DFT results

We ran mBEEF on C40 Si2Ta and found that its calculated band gap is 0.00 eV. In experiments on it, the band gap is 0 eV (a metal, no gap).

We ran AM05 on Mn3Ni [I4/mmm] (remark: doubtful: the cell isn't fully relaxed) and found that its calculated band gap is 0.00 eV.

We ran HSE12 on the alpha-GaHO2 (010) surface [Pnma] (4.5 Å film) and found that its calculated band gap is 5.18 eV. Experiment gives GaHO2 (Pnma) a band gap of 4.9 eV (nanostructure, UV-vis absorption).

We ran HISS on the HgNaPS4 (100) surface [I-4] (12.7 Å film) (remark: doubtful: the cells may differ in a second way, such as a distortion that only some of them made, so their differences needn't come from the stated change) and found that its calculated band gap is 3.84 eV.

We ran HSEsol on Ag3CuP4Se4 [Pm] and found that its calculated band gap is 0.00 eV.

When the Al2NiPt (110) surface [Fm-3m] (4.2 Å film) is calculated with r2SCAN, the calculated band gap is 0.00 eV.

We ran OFR2 on Rh3Sn [P63/mmc] and found that its calculated band gap is 0.00 eV.

We ran PBEsol on Ni2PdSi4 [R-3m] and found that its calculated band gap is 0.00 eV.

When the CsI5Tl4 (001) surface [Immm] (12.5 Å film) is calculated with GAM, the calculated band gap is 2.47 eV.

We ran SCAN+rVV10 on the BeCdSe2 (010) surface [Pmc21] (20.9 Å film) and found that its calculated band gap is 2.07 eV.

When a (111) slab of H2Ta (about 10 Å thick) is calculated with HSE12, the calculated band gap is 0.00 eV.

We ran GW (G₀W₀@PBEsol) on the Be2Se3Zn (010) surface [Cc] (5.6 Å film) and found that its calculated band gap is 3.90 eV.

When the Co2Fe5NiPt2 (110) surface [P4mm] (3.8 Å film) is calculated with HSE06, the calculated band gap is 0.00 eV.

When the Au2GaLaSi (100) surface [P4/nmm] (8.7 Å film) is calculated with HSE06, the calculated band gap is 0.00 eV.

We ran r2SCAN+SOC on the NbTe4 (100) surface [P4/mcc] (6.5 Å film) and found that its calculated band gap is 0.00 eV. When bulk NbTe4 (P4/mcc) is measured, the band gap is 0 eV (metallic, no gap).

When a freestanding sheet of Bi2F12Zn [P-1] (2 layers) is calculated with HSE06+D3(BJ), the calculated band gap is 4.42 eV.